DFT results

Q: What does HSE06 give for NbNiSi₃ (Cmmm) (-0.8% uniaxial strain along [001])?
A: The mean density of states in a window of roughly ±0.2 eV centred on EF is 0.408 states/eV per atom, the ΔE vs. the undeformed cell is 0.652 meV atom⁻¹ and the uniaxial normal stress (compression negative) is -1.729 GPa.

Task: estimate the PET-OMAD-S (machine-learned potential) result for In₃Al₂P₃As₂ (R3m).
Answer: G_VRH 31.72 GPa, Young's modulus E in the Hill approximation 82.01 GPa, second-order elastic constant C11 113.9 GPa, second-order elastic constant C12 44.54 GPa, second-order elastic constant C13 37.76 GPa and second-order elastic constant C33 125.5 GPa

Task: estimate the DD-RSH-CAM result for Rb2MgH4 (I4/mmm).
Answer: theoretical minimum vertical band gap 6.124 eV

Q: What does r2SCAN give for HfSeI₂ (R3m) (remark: doubtful: the cell is unstable against strain in DFT)?
A: The second-order elastic constant C11 is 30.74 GPa, the second-order elastic constant C12 is 38.92 GPa, the second-order elastic constant C13 is 6.98 GPa, the second-order elastic constant C33 is 11.50 GPa and the second-order elastic constant C44 is 8.95 GPa.

Task: estimate the mBJ result for SrCaAs₄O₈ (Cm).
Answer: theoretical energy band gap 4.75 eV

Task: estimate the r2SCAN result for Y2Ru3Cu (R-3m) (+3.6% biaxial strain in the (0001) plane).
Answer: out-of-plane strain normal to (0001) -3.245 %

Q: What does r2SCAN give for ZrTiGe2O8 (I-4) (-1.2% biaxial strain in the (001) plane) (remark: doubtful)?
A: The average electron effective mass is 7.41 m_0.

Task: estimate the HSE06 result for Ba₂Pd₂SeS₃ (Ima2).
Answer: energy relative to the ordered Pm structure -1.567 meV atom⁻¹

Task: estimate the PBEsol result for VMnFeGa (F4̄3m).
Answer: cell length a 5.686 angstrom, ρ 8.363 g/cm³, average distance from each atom to its closest neighbor 2.462 angstrom, minimum first-shell distance around Mn 2.462 angstrom and maximum first-shell bond length around manganese 2.462 angstrom

Task: estimate the HSE06 result for zirconium dialuminide (ZrAl₂) (P6₂22) (remark: without LO-TO splitting).
Answer: ω_max(Γ) 304 cm^-1

Task: estimate the LDA result for C₄H₁₀Br₂CuN₁₀ (P1̄) (at 2 GPa).
Answer: magnetization M 0.04 μ_B/atom

Q: What does PET-OMat-S (machine-learned potential) give for L10-ordered FeAu?
A: The volume is 15.2 Å³ per atom.

Q: What does optB88-vdW give for Au₃Cu (Pm3̄m) (-2% biaxial strain in the (111) plane)?
A: The theoretical energy band gap is 0.00 eV.
Experimentally, unstrained Au3Cu (ordered L1_2, Pm-3m) has a band gap of 0 eV (metallic, no gap).

Q: What does BEEF-vdW give for Si9C7 (R3m)?
A: The volume is 11.5 Å³ per atom.

Task: estimate the HSE06 result for PdPt₂Al (P4/mmm) (remark: doubtful: it includes the strain energy of another functional's geometry).
Answer: enthalpy of formation -0.80 eV/atom

Task: estimate the rev-vdW-DF2 result for Te2O2SeS (Pm) (+2% biaxial strain in the (001) plane) (remark: doubtful: it relaxed to a cell whose proportions differ from the given one's by over 8%).
Answer: average electron effective mass 0.24 m_0

Q: What does BEEF-vdW give for CsRbSn₂O₃ (R3̄m)?
A: The theoretical minimum vertical band gap is 1.391 eV.

Q: What does PBEsol give for silicon ditelluride (SiTe₂) (Pa3̄)?
A: The volume is 25.2 Å³ per atom.

Q: What does MACE-MPA-0 (machine-learned potential) give for Ga₂Al₃PAs₄ (Imm2)?
A: The G_VRH is 36.63 GPa, the Young's modulus E in the Hill approximation is 95.17 GPa, the VRH Poisson's ratio is 0.299, the estimated Vickers hardness (empirical correlation) is 5.531 GPa, the longitudinal wave velocity of the polycrystalline aggregate is 5.661 km s⁻¹ and the transverse elastic wave velocity in the polycrystal is 3.031 km s⁻¹.

Task: estimate the SOGGA11 result for carbon dioxide (CO₂) (Cmce) (at 2 GPa).
Answer: average electron effective mass 1.67 m_0

Task: estimate the r2SCAN result for CoAgAl2 (Fm-3m) (at 10 GPa).
Answer: mean density of states in a window of roughly ±0.2 eV centred on EF 0.527 states/eV per atom and mean carrier speed at the Fermi energy 5.576 10⁵ m/s

Q: What does r2SCAN give for Zr3PdSi3 (C2/m)?
A: The average of the 4 shortest interatomic distances from the Pd site is 2.445 angstrom.

Q: What does LDA give for Hf2SnC MAX phase (P63/mmc) (remark: doubtful: it includes the strain energy of another functional's geometry)?
A: The enthalpy of formation is -0.87 eV/atom.

Q: What does MACE-MPA-0 (machine-learned potential) give for Au3InSn2 (P6/mmm) (remark: doubtful: it relaxed to a cell whose proportions differ from the given one's by over 8%)?
A: The incompressibility is 61 GPa.

Q: What does PBEsol give for Sr₂AgO₂I (R3̄m) (remark: without LO-TO splitting)?
A: The ω_max(Γ) is 541 cm^-1.

Q: What does rVV10 give for MnFe₄Co₂Pt (I4/mmm)?
A: The magnetization M is 2.22 μ_B/atom.

Q: What does SOGGA11-X give for InCdGaF₆ (P312)?
A: The strong-absorption onset (α = 10 μm⁻¹) is 5.874 eV, the spectral reflectance at 589 nm is 4.505 %, the index of refraction at 589 nm is 1.539, the imaginary part of the refractive index at 589 nm is 0.000, the index of refraction at 193 nm is 1.583 and the imaginary part of the refractive index at 193 nm is 0.990.

Q: What does PET-OMat-S (machine-learned potential) give for RuIrO₄ (Cmmm) (+1% uniaxial strain along [010])?
A: The ΔE vs. the undeformed cell is 1.316 meV atom⁻¹ and the uniaxial normal stress (compression negative) is 3.874 GPa.

Q: What does r2SCAN give for BaRu2SiP (I4mm)?
A: The incompressibility is 81 GPa.

Task: estimate the GAM result for LaCu₂O₄ (I4₁/a).
Answer: magnetization M 0.12 μ_B/atom

Q: What does BEEF-vdW give for Mn₅CoSi₆ (Immm) (remark: not the ground state)?
A: The mean density of states in a window of roughly ±0.4 eV centred on EF is 0.723 states/eV per atom, the spin polarisation in the vicinity of the Fermi level is 1.79 % and the largest on-site spin moment is 1.693 Bohr magnetons.

Task: estimate the r2SCAN result for ThMn₂Si₂ (I4/mmm) (spins parallel) (remark: doubtful).
Answer: volume 16.7 Å³ per atom
In experiments on ThMn2Si2 (I4/mmm), the volume is 16.97 Å³/atom (diffraction).